Simulation summary

- TiRe (Pm-3m): PBEsol length of lattice vector a 3.0836 Å [expt.: a = 3.104 Å (diffraction)]
- Ni-doped polar orthorhombic Hf0.5Zr0.5O2 (Pca2₁) with Ni on 9.38% of cation sites and charge-compensating vacancies on 4.69% of O sites, relaxed lattice parameters and positions (zero stress), one Zr15Hf14Ni3O61 SQS, no configurational averaging: LDA (remark: not checked against measurements) unit-cell dimension a 5.158 Å, b lattice parameter 4.986 Å, cell length c 5.011 Å
- perovskite SrTiO3 with 1 Ti replaced by Zr in a supercell of 4 formula units, coherent epitaxial (001) film on SrMoO3 substrate, space group P1, axes a_pc ≤ b_pc: PBEsol (remark: not checked against measurements; for one orientation of the dopants) length of lattice vector a 3.951 Å, b-axis lattice constant 3.951 Å, unit-cell dimension c 3.964 Å, formula unit volume V_fu 61.88 Å^3, ⟨B–X–B⟩ angle (B = octahedral cation, X = bridging anion) 165.2 deg, maximum deviation of the cell angles from 90° 0.1 deg
- rocksalt-structured ZnO with substitutional Sr at a cation fraction of 4.17%, relaxed lattice parameters and positions (zero stress), one Zn46Sr2O48 SQS, no configurational averaging: r2SCAN (remark: not checked against measurements) unit-cell dimension a 4.310 Å
- polar orthorhombic (Pca21) Hf0.5Zr0.5O2 with Yb on 12.5% of the cation sites and compensating vacancies on 3.12% of the O sites, stress-free, one quasi-random Hf14Zr14Yb4O62 cell: r²SCAN+rVV10 (remark: not checked against measurements) unit-cell dimension a 5.246 Å, b lattice parameter 5.070 Å, cell length c 5.116 Å
- boron-doped wurtzite Al0.75Sc0.25N (8.33% of cation sites), (0001) epitaxial film, 0% biaxial strain, alloy modeled by one Al32Sc12B4N48 SQS: PBEsol (remark: not checked against measurements) unit-cell dimension a 3.211 Å, cell length c 4.950 Å
- GaP (F-43m, #216): PBEsol length of lattice vector a 5.441 Å [expt.: a = 5.45 Å (300 K)]
- lanthanum-doped wurtzite GaN (8.33% of cation sites), (0001) epitaxial film, -1% biaxial strain, alloy modeled by one Ga44La4N48 SQS: r2SCAN (remark: not checked against measurements) unit-cell dimension a 3.224 Å, cell length c 5.292 Å
- wurtzite GaN with Zn on 25% of the cation sites and Mo on 8.33% of the cation sites, stress-free, one quasi-random Ga32Zn12Mo4N48 cell: HSE06 (remark: not checked against measurements) unit-cell dimension a 3.233 Å, cell length c 5.230 Å
- rutile-phase TiO2 containing 1 Al and 1 P in place of Ti atoms per 16 formula units, space group P1, lowest-energy configuration sampled, fully relaxed at zero pressure, a ≤ b in the parent rutile frame: r²SCAN+rVV10 (remark: not checked against measurements; the rutile cell can't hold a distortion that may lower it) length of lattice vector a 4.604 Å, b-axis lattice constant 4.624 Å, unit-cell dimension c 2.930 Å, formula unit volume V_fu 31.18 Å^3, maximum deviation of the cell angles from 90° 0.7 deg
- perovskite CaTiO3 with 2 Hf for Ti in 8 formula units, one quasi-random cell, stress-free, space group P21, pseudocubic axes a ≤ b ≤ c: LDA (remark: not checked against measurements) length of lattice vector a 3.811 Å, b-axis lattice constant 3.812 Å, unit-cell dimension c 3.816 Å, formula unit volume V_fu 55.43 Å^3, ⟨B–X–B⟩ angle (B = octahedral cation, X = bridging anion) 150.6 deg, maximum deviation of the cell angles from 90° 1.5 deg
- Pd2B (Pnnm, #58): PBEsol length of lattice vector a 4.7021 Å, b lattice parameter 5.080 Å, cell length c 3.1165 Å [expt.: a = 4.692, b = 5.127, c = 3.11 Å (diffraction, on the paper's own axes)]
- zinc blende AlN with Ca on 16.7% of the cation sites and Ti on 16.7% of the cation sites, stress-free, one quasi-random Al32Ca8Ti8N48 cell: LDA (remark: not checked against measurements) unit-cell dimension a 4.505 Å
- In-doped zinc-blende Ga0.75Sc0.25N (8.33% of cations replaced), relaxed lattice parameters and positions (zero stress), one Ga32Sc12In4N48 SQS, no configurational averaging: r2SCAN (remark: not checked against measurements) unit-cell dimension a 4.633 Å
- Sr/W co-substituted Pca2₁ ZrO2 (Sr on 3.12% of cation sites, W on 3.12% of cation sites), relaxed lattice parameters and positions (zero stress), one Zr30SrWO64 SQS, no configurational averaging: HSE06 (remark: not checked against measurements) unit-cell dimension a 5.289 Å, b lattice parameter 5.071 Å, cell length c 5.100 Å
- B2 AgSc (Pm-3m, #221): PBEsol length of lattice vector a 3.3826 Å [expt.: a = 3.412 Å (CsCl type, 298 K)]